Computed values

DFT (r2SCAN) run on tetragonal ZnGa2SiAs4 in I-42m finished: rigidity modulus = 48 GPa, elastic modulus = 119 GPa
DFT (r2SCAN) run on tetragonal Ag2InGaTe4 in I-4 finished: cell volume per atom = 32.3 Å³ per atom
hybrid DFT (HSE06) run on perovskite barium stannate finished: lattice thermal conductivity along the a axis at 300 K from the Boltzmann transport equation with HSE06 = 7.95 W m-1 K-1, κ_lat along the b axis at 300 K from the phonon Boltzmann equation in HSE06 = 7.95 W m-1 K-1, κL,c (300 K, BTE, HSE06) = 7.95 W m-1 K-1, thermal-conductivity-weighted median phonon mean free path at 300 K from HSE06 BTE calculations = 12.6 nm, Tr(κL)/3 of the isotope-pure crystal at 300 K from the phonon Boltzmann equation with HSE06 = 8.03 W m-1 K-1, τ_4ph⁻¹/τ_tot⁻¹ for heat-carrying phonons at T = 300 K (HSE06, Boltzmann equation) = 13.9 %; vs experimental value: thermal conductivity 9.7 W/(m K) (cubic, ceramic, 298 K, about 95% dense, laser flash), thermal conductivity 9.7 W/(m K) (cubic, ceramic, 298 K)
Boltzmann equation in r2SCAN+rVV10 run on tetragonal ZrOTe in P4/nmm finished: proportion of κL due to wave-like phonon tunnelling at 300 K (Boltzmann equation, r2SCAN) = 1.10 %, ratio of κL in the most conductive direction to that in the least conductive at 300 K (Boltzmann transport, r²SCAN) = 6.50, smallest eigenvalue of the κL tensor at 300 K (r2SCAN-BTE) = 2.09 W m-1 K-1, r2SCAN BTE mode-averaged phonon linewidth normalized by frequency at 300 K = 1.74 %, direction-averaged lattice thermal conductivity κL at 300 K from dispersion-corrected r2SCAN = 9.75 W m-1 K-1
DFT (r2SCAN) run on hexagonal Hf5Ge3 in P63/mcm finished: net spin moment = 0.00 μ_B/atom
r2SCAN+U run on cubic Cu6CrO8Cl in Fm-3m finished: rigidity modulus = 56 GPa, elastic modulus = 151 GPa
DFT (r2SCAN) run on 4H-silicon carbide finished: ΔEf = -0.30 eV atom⁻¹; vs experimental value: formation enthalpy -66.6 kJ/mol, or -0.345 eV/atom (4H)
ensemble Monte Carlo (on r2SCAN's valleys corrected by HSE06) run on α-silver gallium oxide (remark: still rising where the simulation ends) finished: maximum of the electron velocity–field curve = 2.54 10⁷ cm/s
DD-r2SCANH with spin-orbit coupling run on monoclinic CuAlTeS in Cc finished: Eg^dir − Eg (DD-r2SCANH) = 0.00 eV
r2SCAN+U run on triclinic Mo2Si4O7(PO4)4 in P-1 finished: MFP above which phonons contribute half of κL at 300 K from the Boltzmann transport equation with r²SCAN+U = 2.4 nm, relative weight of four-phonon processes in the scattering of heat-conducting phonons at 300 K (r2SCAN+U Boltzmann transport) = 32.8 %
r2SCAN with the coupling to phonons run on YMgIn in P63/mmc finished: Sommerfeld coefficient γ (r2SCAN, SOC-corrected where applicable) = 1.42 mJ/(mol K²)
DFT (PBEsol) run on Fe3B2 in Cmmm finished: average current spin polarisation with electron–phonon scattering alone = 58 %, maximum spin polarization of the phonon-limited current over all directions = 62 %, absolute value of the average spin polarisation of the phonon-limited current = 58 %, phonon-limited resistivity along the most conductive direction at 300 K = 14.44 micro-ohm cm
DFT (r2SCAN) run on tetragonal Ba2Pd3Sb4 in I4/mmm finished: mass per unit volume = 7.40 g/cm3, decomposition energy (negative if stable) = 38 meV/atom, cohesive energy = 3.80 eV atom⁻¹, density of states at the Fermi energy = 0.39 per eV per atom
r2SCAN+rVV10 run on In2S3 in I41md finished: cell volume per atom = 29.8 Å³ per atom; vs experimental value: In2S3 (R-3c): volume 21.83 Å³/atom (diffraction)
AMSET without the carriers' screening of phonons (r2SCAN's bands fitted to HSE06's, with spin-orbit coupling) run on tetragonal CaCu2O4 in I41/a finished: μe (AMSET, 600 K) = 7 cm²/Vs, AMSET-calculated power factor (PF) at 600 K, maximised over electron concentration = 8.3 μW/(cm K²), Seebeck coefficient calculated with AMSET at 600 K and an electron concentration of 10¹⁹ cm⁻³ = -461 μV/K, ZT at optimal n-type doping (T = 600 K, assumed κL) = 0.40, AMSET-calculated n-type mobility at 600 K along the axis with the second-highest mobility = 8 cm²/Vs, intrinsic electron–polar-phonon scattering rate at 600 K = 115.4 per ps
DFT (r2SCAN) run on orthorhombic BaCaSn2(130) slab in Cmcm finished: γ_surf = 0.59 J/m2
r2SCANh run on rhombohedral Ba3W2O9 in R-3c finished: net spin moment = 0.00 μ_B/atom
r2SCAN+U run on 4H-strontium manganite in P63/mmc finished: net spin moment = 0.00 μ_B/atom
PBEsol, with the gap widened to HSE06's run on rock-salt barium oxide finished: ε∞ (scissor-corrected to the HSE06 gap) = 3.7, static permittivity εs (HSE06-corrected band gap) = 158.7
Boltzmann equation in the hybrid HSE06 run on tetragonal AgHg2AlTe4 in I-42m finished: HSE06 BTE fraction of phonon thermal conductivity arising from intermode tunneling at 300 K = 6.19 %, HSE06 Boltzmann-transport lattice thermal conductivity anisotropy (highest/lowest direction) at 300 K = 1.11, lattice thermal conductivity along the least conductive direction at 300 K (BTE, HSE06) = 1.12 W m-1 K-1, average fractional linewidth Γ/ω at T = 300 K from the HSE06 phonon BTE = 5.01 %, κl,avg (HSE06, T = 300 K) = 1.21 W m-1 K-1
Boltzmann equation in r2SCAN+U run on monoclinic MoO(PO4) in Cc finished: proportion of κ_lat due to intermode phonon tunnelling at 300 K (Boltzmann transport, r²SCAN+U) = 5.00 %, average phonon linewidth-to-frequency ratio at 300 K from the Boltzmann transport equation with r2SCAN+U = 1.70 %
hybrid DFT (HSE06) run on monoclinic zirconium phosphate sulfate in Pc finished: calculated E_gap = 6.31 eV
DD-RSH-CAM run on monoclinic NaCaBe2(BO3)2F in Cc finished: offset of the lowest direct gap above the band gap calculated with DD-RSH-CAM = 0.24 eV
r2SCAN with the gap of VASP's r2SCAN, with independent particles run on monoclinic Ca2PtIrO6 in C2/m, gap: own, wavelength: 248, period: 100, width: 30, height: 150 finished: n_film(248 nm) = 2.52, extinction coefficient k of the film at 248 nm = 1.15